Q: What does r²SCAN give for rhombohedral Li-Pt-Cu compound Li6Pt2Cu (space group R-3m, #166)?
A: The mean atomic volume is 13.3 Å³ per atom.

Task: estimate the r²SCAN result for monoclinic copper titanium oxide (Cu2TiO3) (space group C2/m, #12).
Answer: mean atomic volume 14.1 Å³ per atom

Task: estimate the r²SCAN+rVV10 result for hexagonal Sr2BeSiH2 (space group P63/mmc, #194).
Answer: mean atomic volume 18.9 Å³ per atom

Task: estimate the r²SCAN+rVV10 result for tetragonal TlCuMgCdS4 (space group I-4, #82).
Answer: mean atomic volume 22.8 Å³ per atom

Task: estimate the r²SCAN result for orthorhombic hafnium germanide (Hf3Ge2) (space group Cmmm, #65).
Answer: mean atomic volume 19.3 Å³ per atom

Q: What does r²SCAN give for tetragonal Tm-Zr-Ga compound TmZrGa4 (space group I-4m2, #119)?
A: The mean atomic volume is 18.6 Å³ per atom.

Task: estimate the HSEsol result for GdHf6TaO16 (space group P1).
Answer: mean atomic volume 11.5 Å³ per atom

In experiments on Ag4Bi2O5 (Pnna), the volume is 16.22 Å³/atom (diffraction).
Task: estimate the r²SCAN result for Ag4Bi2O5 (space group Pnna).
Answer: mean atomic volume 16.5 Å³ per atom

Q: What does r²SCAN give for cubic La3Ga3Sb2O12 (space group Ia-3d, #230)?
A: The mean atomic volume is 14.3 Å³ per atom.

Measurements on Ca3SbN (Pm-3m) find a volume of 22.87 Å³/atom (diffraction).
Q: What does r²SCAN give for hexagonal Ca3SbN (space group P63/mmc, #194)?
A: The mean atomic volume is 23.4 Å³ per atom.

Task: estimate the r²SCAN result for tetragonal tantalum sulfide (Ta9S) (space group P4/nmm, #129).
Answer: mean atomic volume 17.9 Å³ per atom

Task: estimate the r²SCAN result for tetragonal scandium cobalt germanide (Sc4Co4Ge7) (space group I4/mmm, #139).
Answer: mean atomic volume 15.1 Å³ per atom

Task: estimate the r²SCAN+rVV10 result for orthorhombic strontium calcium fluoride (Sr2CaF6) (space group Immm, #71).
Answer: mean atomic volume 15.0 Å³ per atom

Measurements on RbTaO3 (C2/m) find a volume of 16.53 Å³/atom (diffraction).
Task: estimate the HSEsol result for RbTaO3 (space group Pm-3m).
Answer: mean atomic volume 12.8 Å³ per atom

Q: What does SCAN give for monoclinic lutetium protactinium oxide (LuPaO4) (space group C2/m, #12)?
A: The mean atomic volume is 12.5 Å³ per atom.

Measurements on CsNbO3 (P21/c) find a volume of 18.67 Å³/atom (diffraction).
Q: What does r²SCAN give for orthorhombic cesium niobium oxide (CsNbO3) (space group Pbcm, #57)?
A: The mean atomic volume is 21.0 Å³ per atom.

Q: What does r²SCAN give for tetragonal CdZnGe2As4 (space group I-4, #82)?
A: The mean atomic volume is 23.9 Å³ per atom.

Task: estimate the r²SCAN result for orthorhombic barium aluminum sulfide (Ba3Al12S20) (space group Pmn21, #31).
Answer: mean atomic volume 23.2 Å³ per atom

Task: estimate the r²SCAN result for tetragonal Cs2Zr9Ru12Al5Sb2 (space group P-4m2, #115).
Answer: mean atomic volume 19.9 Å³ per atom

In experiments on PdSe (P42/mbc), the volume is 19.50 Å³/atom (153 K, diffraction).
Task: estimate the HSE06 result for tetragonal palladium selenide (PdSe) (space group P42/m, #84).
Answer: mean atomic volume 19.9 Å³ per atom

Q: What does rev-vdW-DF2 give for rhombohedral zirconium tin selenide (ZrSnSe3) (space group R-3, #148)?
A: The mean atomic volume is 27.7 Å³ per atom.

Task: estimate the PBEsol result for orthorhombic Zr2ON2 (space group Pnma, #62).
Answer: mean atomic volume 11.1 Å³ per atom

Q: What does r²SCAN give for tetragonal magnesium beryllium gallium telluride (Mg3BeGa8Te16) (space group P-4, #81)?
A: The mean atomic volume is 31.7 Å³ per atom.

Task: estimate the r²SCAN result for K3Sr5Ge4Ta4O24 (space group P4/mmm).
Answer: mean atomic volume 12.0 Å³ per atom

Q: What does r²SCAN give for orthorhombic Bi2OF4 (space group Cmcm, #63)?
A: The mean atomic volume is 14.8 Å³ per atom.

Task: estimate the r²SCAN result for tetragonal barium aluminum silicide (BaAl3Si) (space group P4/nmm, #129).
Answer: mean atomic volume 22.5 Å³ per atom

In experiments on CdGa2S4 (I-4), the volume is 22.37 Å³/atom (diffraction).
Q: What does r²SCAN+rVV10 give for defect chalcopyrite CdGa2S4?
A: The mean atomic volume is 22.4 Å³ per atom.

Task: estimate the r²SCAN result for hexagonal tungsten technetium carbide (W3TcC4) (space group P-6m2, #187).
Answer: mean atomic volume 10.2 Å³ per atom

Task: estimate the r²SCAN result for tetragonal beryllium uranium nitride (Be4UN4) (space group P4/nbm, #125).
Answer: mean atomic volume 9.0 Å³ per atom

Q: What does HSE06 give for monoclinic LiAgZnGaAlS5 (space group P21, #4)?
A: The mean atomic volume is 20.6 Å³ per atom.

Task: estimate the r²SCAN result for tetragonal Sc-Pt-Al compound ScPt4Al (space group I4/mmm, #139).
Answer: mean atomic volume 15.3 Å³ per atom

Q: What does r²SCAN+rVV10 give for triclinic Sc3Ge6SbTe12 (space group P-1, #2)?
A: The mean atomic volume is 29.1 Å³ per atom.